L12 Au₃Pd was studied in AM05, where its volume equals 16.3 Å³/atom.
Within r2SCAN, molybdenum sesquisulfide (space group P2₁/m) is found to have a volume of 16.8 Å³/atom. As measured, it has a volume of 16.48 Å³/atom (diffraction).
Within vdW-DF3-opt2, ZnNa₂Ge₂Se₆ (space group I4/mcm) is found to have a volume of 25.7 Å³/atom. When it is measured, the volume is 25.62 Å³/atom (293 K, diffraction).
Within r2SCAN+D3, osmium sesquisilicide (space group Pbcn) is found to have a volume of 13.8 Å³/atom. Experiment gives it a volume of 13.74 Å³/atom (diffraction).
NbF5 (space group C2/m) was studied in LAK, where its volume equals 13.3 Å³/atom. Measurements on it find a volume of 14.72 Å³/atom (diffraction).
sodium molybdate (space group Fd-3m) was studied in optB86b-vdW, where its volume equals 13.5 Å³/atom. Experimentally, it has a volume of 13.50 Å³/atom (298 K, diffraction).
Within rev-vdW-DF2, Cu₃SbSe₄ (space group I-42m) is found to have a volume of 23.0 Å³/atom. Experiment gives it a volume of 22.59 Å³/atom (diffraction).
Li₆Rb₅B₁₁O₂₂ (space group C2) was studied in optB86b-vdW, where its volume equals 12.4 Å³/atom. Measurements on Li6Rb5B11O22 (C2) find a volume of 12.34 Å³/atom (153 K, diffraction).
Within r2SCAN, NaAsS2 (space group P21/c) is found to have a volume of 23.6 Å³/atom. Measurements on it find a volume of 23.13 Å³/atom (diffraction).
Within HSE06, indium(I) iodide (space group Cmcm) is found to have a volume of 38.6 Å³/atom. As measured, it has a volume of 37.35 Å³/atom (diffraction).
YIG (YIG) was studied in r2SCAN, where its volume equals 11.8 Å³/atom. Experiment gives it a volume of 11.85 Å³/atom (diffraction).
Within r2SCAN+D4, Rb2Zn3(SeO3)4 (space group P21/c) is found to have a volume of 17.1 Å³/atom. Experiment gives it a volume of 17.32 Å³/atom (293 K, diffraction).